{"compound": "zircon-type HoVO4", "method": "vdW-DF2", "remark": "4f levels left out", "calculated VBM–CBM gap [eV]": 2.7, "expt.": "band gap 3.79 eV (optical absorption)"}
{"compound": "SrGa2O4", "space_group": "#14", "method": "HSE", "calculated VBM–CBM gap [eV]": 4.9, "expt.": "SrGa2O4 (phase not stated): optical gap 4.7 eV (optical absorption)"}
{"compound": "Na2CdGe2Se6", "space_group": "#9", "method": "r²SCAN", "calculated VBM–CBM gap [eV]": 1.9}
{"compound": "jeppeite (K2Ti6O13)", "space_group": "C2/m", "method": "B3LYP", "calculated VBM–CBM gap [eV]": 4.7, "expt.": "band gap 3.5 eV (powder)"}
{"compound": "V4O7", "space_group": "#2", "method": "r2SCANh", "calculated VBM–CBM gap [eV]": 1.0, "expt.": "band gap 0.15 eV"}
{"compound": "stibnite Sb2S3", "space_group": "#62", "method": "HSE", "calculated VBM–CBM gap [eV]": 1.9, "expt.": "band gap 1.7 eV (orthorhombic stibnite, single crystal, optical absorption)"}
{"compound": "P2Se5", "space_group": "P21/c", "method": "r²SCAN", "calculated VBM–CBM gap [eV]": 1.5}
{"compound": "K2S", "space_group": "#225", "method": "rVV10", "calculated VBM–CBM gap [eV]": 2.0}
{"compound": "Gd2O3", "space_group": "#206", "system": "using the r²SCAN-relaxed structure", "method": "B3LYP", "calculated VBM–CBM gap [eV]": 5.5, "expt.": "band gap 5.6 eV"}
{"compound": "Ni2Mo3O8", "space_group": "#186", "method": "BEEF-vdW", "calculated VBM–CBM gap [eV]": 0.5, "expt.": "band gap 1.7 eV (polar hexagonal A2Mo3O8 (kamiokite type), single crystal, optical transmittance)"}
{"compound": "tetragonal AgInSe2", "method": "HSE", "calculated VBM–CBM gap [eV]": 1.0, "expt.": "band gap 1.2 eV (chalcopyrite, direct)"}
{"compound": "rutile MnF2", "space_group": "P42/mnm", "method": "AM05", "calculated VBM–CBM gap [eV]": 2.2, "expt.": "band gap 9.0 eV (rutile)"}
{"compound": "matlockite-type PbBrF", "method": "revPBE", "remark": "it relaxed far from the starting structure", "calculated VBM–CBM gap [eV]": 3.1}
{"compound": "Na2Zn3(SeO3)4", "space_group": "#15", "method": "r2SCANh", "calculated VBM–CBM gap [eV]": 5.0}
{"compound": "B3 BeS", "system": "using the r²SCAN-relaxed structure", "method": "r2SCANh", "calculated VBM–CBM gap [eV]": 4.2, "expt.": "band gap 5.5 eV"}
{"compound": "vacancy-ordered double perovskite Cs2TeBr6", "system": "at the r2SCAN+rVV10 geometry", "method": "an optimally tuned hybrid with spin-orbit coupling", "calculated VBM–CBM gap [eV]": 3.3, "expt.": "optical gap 2.68 eV (powder, UV-visible absorption)"}